Computed values

crystal, symmetry, system, theory, theoretical E_g [eV], lab value
VPd2, Immm, -, HISS, 0.0, -
Cl2Co2O3Te, P2_1/m, -, HSE06, 3.9, -
intermetallic Ba3Au4, -, "(010) film, about 12 Å thick, with Ag for the outermost Au", HSE06, 0.0, -
Al3As5BIn(11-20) surface, R3m, 7.9 Å film, HSE06, 1.6, -
cesium selenide (Cs2Se), -, "(010) film, about 10 Å thick, with Rb for the outermost Cs", HSEsol, 2.4, -
TiNi2Si6, C2/m, -, PBEsol, 0.0, -
BeCu2Br4 (beryllium copper bromide), I-42m, "(100) face, 8.4 Å film", HSE06, 4.0, -
vanadium digermanide (VGe2), P6_222, -, HSE06, 0.0, -
Br2Cl4Rb2Zr, I4/m, -, r²SCAN, 3.6, "Br2Cl4Rb2Zr (alloy, Fm-3m): optical gap = 3.78 eV (optical band gap)"
CaZnPtGe2 (calcium zinc platinum germanide), I-4m2, -, PBEsol, 0.0, -
Ag2CdO4 (silver cadmium oxide), I4_1/a, -, DD-r²SCANH, 2.0, -
MgSnP (magnesium tin phosphide), P4/nmm, "(100) face, 8.8 Å film", HSE06, 0.0, -
Br2FY, Immm, "sheet, 1 layer", HSEsol, 5.0, -
Al4As3InP2(010) surface, Cm, 4.0 Å film, HISS, 3.0, -
Ag3Te (silver telluride), Pm-3m, "(311) face, 7.7 Å film", r²SCAN+SOC, 0.4, -
W3Mo2Ni, Amm2, "(110) surface, 7.8 Å film", r²SCAN, 0.0, -
AgCaScSrTe4, P2/m, -, evGW0@r²SCAN, 1.7, -
BaLaSi2 (barium lanthanum silicide), Cmcm, -, PBEsol+D3(BJ), 0.0, -
HfIrGe (hafnium iridium germanide), Pnma, "(100) face, 12.9 Å film", PBEsol, 0.0, "bulk HfIrGe (Pnma): band gap = 0 eV (a metal, no gap)"
Mg7In2Ga2, C2/m, "(100) surface, 10.3 Å film", HSE06, 0.0, -
hawleyite (cadmium sulfide), -, -, SCAN, 1.5, "band gap = 2.5 eV (cubic, direct)"
Sc6Sn2N (scandium tin nitride), Fm-3m, -, SCAN, 0.0, -
intermetallic VGa3(100) surface, I4/mmm, 5.5 Å film, HSE06, 0.0, -
HfTiSi (hafnium titanium silicide), P4/nmm, -, HSE06, 0.0, -
At2Cl2Cs2Sn(100) surface, I4/mmm, 13.9 Å film, HSE06, 2.4, -
Cs4RuO4 (cesium ruthenium oxide), C2/m, "(010) face, 13.2 Å film", HISS, 2.4, -
HgPSbSn3, P2_1/m, -, HSE06, 0.0, -
intermetallic FeCoNi, Pnma, -, HSE06, 0.0, -
BeZnTe2 (beryllium zinc telluride), I-42d, -, WC, 2.1, -
BSe2Ta2, R-3m, "sheet, 3 layers", rVV10, 0.0, -
MgHg2S3 (magnesium mercury sulfide), Cm, -, HSE06, 1.4, -
intermetallic Pt2CuAl(100) surface, I4/mmm, 4.0 Å film, r²SCAN+SOC, 0.0, -